α-indium monochloride by MS2 → atomic volume 28.3 Å^3/atom; vs lab value: volume = 29.56 Å³/atom (diffraction)
CrOCl (Pmmn) by revTPSS (remark: it relaxed far from the starting structure) → atomic volume 19.4 Å^3/atom
rock-salt calcium monosulfide (Fm-3m) by r2SCAN+D4 → atomic volume 22.9 Å^3/atom; vs lab value: volume = 23.03 Å³/atom (diffraction)
MoPt (Pmma) by SCAN → atomic volume 14.8 Å^3/atom
L21 Ni2TiGa by GGA-PBEsol → atomic volume 12.3 Å^3/atom; vs lab value: volume = 12.71 Å³/atom (diffraction)
yttrium nickel borocarbide (I4/mmm) by revPBE → atomic volume 11.1 Å^3/atom
Rb3Sb2Br9 (P-3m1) by B3LYP → atomic volume 41.3 Å^3/atom; vs lab value: volume = 37.89 Å³/atom (diffraction)
cubic pyrochlore silver metaantimonate by PBE0 → atomic volume 13.6 Å^3/atom; vs lab value: volume = 13.44 Å³/atom (298 K, diffraction)
Nd2Zr2O7 (Fd-3m) by revPBE → atomic volume 14.4 Å^3/atom; vs lab value: volume = 13.86 Å³/atom (diffraction)
NbCo3 (P63mc) by HSE → atomic volume 13.2 Å^3/atom
enargite-type copper(I) tetrathiophosphate by DFT-LDA → atomic volume 16.2 Å^3/atom; vs lab value: volume = 17.52 Å³/atom (diffraction)
scheelite-type barium molybdate(VI) by vdW-DF2 → atomic volume 17.9 Å^3/atom; vs lab value: volume = 16.67 Å³/atom (298 K, diffraction)
3R-zirconium(II) chloride (R3m) by GGA-PBEsol → atomic volume 22.5 Å^3/atom; vs lab value: volume = 21.33 Å³/atom (diffraction)
CsGeI3 (R3m) by r2SCANh → atomic volume 44.7 Å^3/atom; vs lab value: volume = 42.79 Å³/atom (293 K, diffraction)
HgCdSBr (Cmmm) by rVV10 → atomic volume 28.3 Å^3/atom
L12 LuPt3 (Pm-3m) by vdW-DF3-opt2 → atomic volume 16.7 Å^3/atom; vs lab value: volume = 16.33 Å³/atom (diffraction)
Ba2GdNbO6 (I4/m) by r2SCAN0 → atomic volume 15.2 Å^3/atom; vs lab value: volume = 15.33 Å³/atom (diffraction)
tetragonal terbium(III) phosphate by MS2 → atomic volume 12.0 Å^3/atom; vs lab value: volume = 12.18 Å³/atom (diffraction)
Ru2VSi (Fm-3m) by BEEF-vdW → atomic volume 13.1 Å^3/atom
sodium metaborate (R-3c) by GGA-PBEsol → atomic volume 10.9 Å^3/atom; vs lab value: volume = 11.08 Å³/atom (diffraction)
titanium tin carbide MAX phase by r2SCAN0 → atomic volume 14.6 Å^3/atom
rock-salt potassium fluoride by vdW-DF3-opt2 → atomic volume 18.7 Å^3/atom; vs lab value: volume = 19.11 Å³/atom (diffraction)
hexagonal erbium disilicide by optB88-vdW → atomic volume 18.8 Å^3/atom
Ba2Cu3O4Cl2 (I4/mmm) by BLYP → atomic volume 21.3 Å^3/atom; vs lab value: volume = 19.10 Å³/atom (diffraction)
Pt5Se4 (P21/c) by revTPSS → atomic volume 18.5 Å^3/atom; vs lab value: volume = 18.35 Å³/atom (diffraction)
EuCd2P2 (P-3m1) by GGA-PBEsol → atomic volume 22.0 Å^3/atom
ScCu2 (I4/mmm) by r²SCAN → atomic volume 14.9 Å^3/atom
chalcopyrite CdSnP2 (I-42d) by GGA-PBE → atomic volume 26.2 Å^3/atom
alpha-Na2B4O7 (P-1) by MACE-MPA-0 (a learned potential that was trained on PBE), at its own relaxed structure and not DFT's → atomic volume 11.9 Å^3/atom; vs lab value: volume = 10.13 Å³/atom (diffraction)
ScAu2 (I4/mmm) by DFT-LDA → atomic volume 17.3 Å^3/atom
Gd(NO3)(OH)2 (P21) by rVV10 → atomic volume 10.1 Å^3/atom; vs lab value: volume = 10.11 Å³/atom (296 K, diffraction)
HfAu3 (Pmmn) by MS2 → atomic volume 17.4 Å^3/atom